DFT results

Ta3GeAs5 (space group No. 5) by r²SCAN => mean atomic volume 16.6 A^3/atom
Cd2Mg2STeSe2 (space group No. 38) by GLLB-SC => computed bandgap energy 2.31 eV
WTiS2Se2 (space group No. 187) by SevenNet-l3i5 (machine-learned potential) (remark: doubtful: it includes the strain energy of another functional's geometry) => formation enthalpy -0.87 eV per atom
LaBiRuAlO6 (space group R3) by r²SCAN => average DOS within approximately ±0.4 eV of the Fermi level 0.302 states/eV per atom, electron spin polarization in an energy window around E_F -91.20 %, frequency of the highest optical mode at Γ in the computed cell 719.8 cm⁻¹, maximum local spin moment 0.652 μ_B, E_mix (ref. La2RuAlO6 and Bi2RuAlO6, both R-3) -5.528 meV/atom
BaSi2 (space group P6/mmm), -3% biaxial strain in the (11-20) plane, other dimensions held by HSE (remark: without LO-TO splitting) => highest phonon wavenumber at q = 0 (without LO–TO splitting) 484 cm⁻¹; vs experiment: BaSi2 (orthorhombic, Pnma): highest zone-centre phonon = 486 cm⁻¹ (film, Raman microscopy)
Mn2InB2 (space group No. 65) by r²SCAN (remark: without LO-TO splitting) => highest phonon wavenumber at q = 0 (without LO–TO splitting) 926 cm⁻¹
Zr2N2O (space group No. 12) by r²SCAN => mean atomic volume 14.7 A^3/atom
Pt3Al (space group No. 221), [111] axis strained uniaxially by -0.75% by r²SCAN => mean atomic volume 14.7 A^3/atom
YPdSn (space group No. 189) by PBEsol+U => computed bandgap energy 0.00 eV
LaScCuSi2 (space group No. 119) by GGA-PBEsol => second-order elastic constant C33 143.1 GPa, second-order elastic constant C44 49.09 GPa, orientationally averaged unscreened plasma frequency 2.858 eV, ab-plane unscreened plasma frequency 2.402 eV, free-carrier plasma energy in the c direction 3.601 eV, orientationally averaged ρλ figure of merit 21.55 10⁻¹⁶ Ω m²
ZrTaSi (space group No. 189) by OFR2 => average DOS within approximately ±0.2 eV of the Fermi level 0.938 states/eV per atom
alpha-LiGaO2 (space group No. 166) by GGA-PBEsol => D_calc 5.105 g cm⁻³, average nearest-neighbor distance ⟨d_NN⟩ 2.036 Å, average distance from Li to its 2 nearest neighbors 2.138 Å; vs experiment: LiGaO2 (orthorhombic, class 2mm, Pna21): density = 4.19 g/cm³
stannite CuZn2InS4, [110] axis strained uniaxially by +1.6% by r2SCANh => computed minimum direct energy gap 1.874 eV
Sc2SnO2 (space group No. 139) by r²SCAN => unit cell dimension a 3.578 Å, lattice parameter c 13.32 Å, D_calc 4.686 g cm⁻³, average nearest-neighbor distance ⟨d_NN⟩ 2.331 Å, average distance from Sn to its 20 nearest neighbors 3.600 Å
HfAlS (space group P4/nmm) by r2SCAN+rVV10 => average DOS within approximately ±0.2 eV of the Fermi level 0.291 states/eV per atom
TiNb2Mo3 (space group Cmmm) by HSE (remark: without LO-TO splitting) => highest phonon wavenumber at q = 0 (without LO–TO splitting) 268 cm⁻¹
CdAl2 (space group Fm-3m) by GGA-PBEsol (remark: without LO-TO splitting) => highest phonon wavenumber at q = 0 (without LO–TO splitting) 213 cm⁻¹
ScCoPdIn (space group F-43m) by GGA-PBEsol => Poisson's ratio (Voigt–Reuss–Hill average) 0.332, longitudinal acoustic velocity (polycrystalline average) 4.864 km s⁻¹, polycrystalline transverse sound velocity 2.440 km s⁻¹, θ_D from elastic constants 324.4 K
CdZn3O4 (space group No. 160) by Hartree-Fock => lowest q = 0 optical phonon frequency ν_opt (minus sign if imaginary) 55.78 cm⁻¹
CuAg (space group No. 227) by GGA-PBEsol => incompressibility 137 GPa
Cs2Ba2AsSb (space group No. 99) by TM => mean atomic volume 47.5 A^3/atom
SiGe (space group No. 186) by DFT-LDA => mean atomic volume 20.6 A^3/atom
Cu2TlAlS4 (space group No. 82) by r²SCAN => D_calc 4.994 g cm⁻³, average nearest-neighbor distance ⟨d_NN⟩ 2.322 Å, unit cell dimension a 5.451 Å, lattice parameter c 10.89 Å, average distance from S to its 4 nearest neighbors 2.366 Å
ZrV2S3Se3 (space group No. 156) by rVV10 => net spin moment 0.24 μ_B/atom
VFeSb (space group No. 216) by GGA-PBEsol => lowest q = 0 optical phonon frequency ν_opt (minus sign if imaginary) 222.2 cm⁻¹
Na2CaGeCl6 (space group No. 146), under 1 GPa by MACE-MPA-0 (machine-learned potential) => mean atomic volume 25.7 A^3/atom
Cd4SO3 (space group P63mc) by GGA-PBEsol => incompressibility 91 GPa
Ba2SeH2 (space group No. 164) by RPA@r2SCAN => formation enthalpy -1.29 eV per atom
Ir7Al (space group No. 225) by PET-MAD-S 1.6 (machine-learned potential) => incompressibility 259 GPa
KY2NbO6 (space group No. 12) by r2SCAN+rVV10+SOC (remark: doubtful) => directional harmonic mean hole mass ⟨1/m_h*⟩⁻¹ 1.812 m₀
Al3B2As5 (space group No. 160), +2.4% equibiaxial strain in (10-10), other strain components zero by GGA-PBEsol => E_strain 14.40 meV/atom, ⟨σ_∥⟩ (tension positive) 4.786 GPa
Cu2ZnPbS4 (space group No. 121) by r²SCAN => average DOS within approximately ±0.2 eV of the Fermi level 0.265 states/eV per atom